Computed values

| crystal | symmetry | system | lab value | theory | remark | result |
|---|---|---|---|---|---|---|
| inverse spinel cupric ferrite | Imma | - | CuFe2O4 (phase not stated): formation enthalpy -1.4291 eV/atom (single crystal, 298 K) | HSE06+D3 | D3 may have made this false | formation energy -1.46 eV per atom |
| Na2Te | Fm-3m | - | a = 7.31 Å (fluorite, X-ray diffraction) | optB88-vdW | - | lattice constant a 7.277 Å |
| normal spinel zinc iron oxide | - | - | - | r2SCAN+rVV10 | the highest of several; with HSE06's ε∞ | LO phonon at Γ 663 cm⁻¹ |
| alpha-stannous sulfide | - | - | formation enthalpy -24.3 kcal/mol, or -0.527 eV/atom (298 K) | MACE-MPA-0 (a learned potential that was trained on PBE), at its own relaxed structure and not DFT's | - | formation energy -0.45 eV per atom |
| Swarts reagent (SbF3) | Ama2 | - | formation enthalpy -217.2 kcal/mol (298 K) | r2SCAN+D4 | - | formation energy -2.50 eV per atom |
| rhombohedral dibismuth tritelluride | - | - | bulk modulus 37.4 GPa (at room temperature) | r2SCAN0, Reuss's bound, as under hydrostatic pressure | - | bulk modulus 16 GPa |
| orthorhombic plumbous bromide | - | - | optical gap 3.93 eV (8 K, two-photon excitation spectroscopy) | HSE06, corrected for spin-orbit coupling | - | calculated least direct gap 3.24 eV |
| Cr | Im-3m | - | volume 11.99 Å³/atom (diffraction) | r2SCAN, at 300 K with vibrations | - | volume 13.2 Å³ per atom |
| α-ThC2 | C2/c | - | formation enthalpy -122.2 kJ/mol, or -0.4222 eV/atom (monoclinic, 298 K) | HSEsol | - | formation energy -0.30 eV per atom |
| chromium germanium carbide MAX phase | - | - | bulk modulus 182 GPa (compression to 50 GPa) | revPBE+D3 | - | bulk modulus 208 GPa |
| gupeiite (triiron silicide) | - | - | ordered moment 2.2 μB (D0_3 (AlFe3 type), for Fe, 0 K, C site) | r2SCANh | - | spin moment of Fe 2.77 μB |
| rock-salt rubidium chloride | Fm-3m | - | RbCl (Fm-3m): highest zone-centre phonon 118 cm⁻¹ (film, far-infrared transmission) | vdW-DF2 | without LO-TO splitting | highest zone-center phonon 121 cm⁻¹ |
| MgTe2O5 | Pbcn | - | - | HSE | - | calculated band gap 3.40 eV |
| TlSe-type thallium indium selenide | - | - | volume 27.90 Å³/atom (diffraction) | rVV10 | - | volume 29.4 Å³ per atom |
| calcite-type iron(III) borate | R-3c | - | - | r2SCAN+U, harmonic | without LO-TO splitting | highest zone-center phonon 1228 cm⁻¹ |
| half-Heusler hafnium nickel stannide | F-43m | - | - | GGA-PBE | - | bulk modulus 127 GPa |
| cesium triiodogermanate (CsGeI3) | R3m | - | volume 42.79 Å³/atom (293 K, diffraction) | B3LYP | it relaxed far from the starting structure | volume 51.0 Å³ per atom |
| lacunar spinel GaV4Se8 | F-43m | - | volume 20.02 Å³/atom (diffraction) | r2SCANh | - | volume 21.2 Å³ per atom |
| B2 LuIr | Pm-3m | - | a = 3.33 Å (CsCl type) | BEEF-vdW | - | lattice constant a 3.373 Å |
| chalcopyrite cadmium silicon diphosphide | - | on the r2SCAN structure | band gap 2.2 eV (chalcopyrite, 0 K) | PBEsol-1/2 | - | calculated band gap 2.52 eV |
| Nb3Se5Cl7 | P21/m | - | - | r²SCAN | - | formation energy -1.21 eV per atom |
| MoOCl2 | C2/m | - | - | PBE+D3 | - | volume 19.1 Å³ per atom |
| stibnite (diantimony trisulfide) | - | - | volume 24.16 Å³/atom (diffraction) | r2SCANh | - | volume 25.9 Å³ per atom |
| nickel hexathiohypodiphosphate (NiPS3) | C2/m | - | ordered moment 1.05 μB (monoclinic layered honeycomb, for Ni, quoted from earlier experiment) | vdW-DF3-opt2 | - | spin moment of Ni 1.07 μB |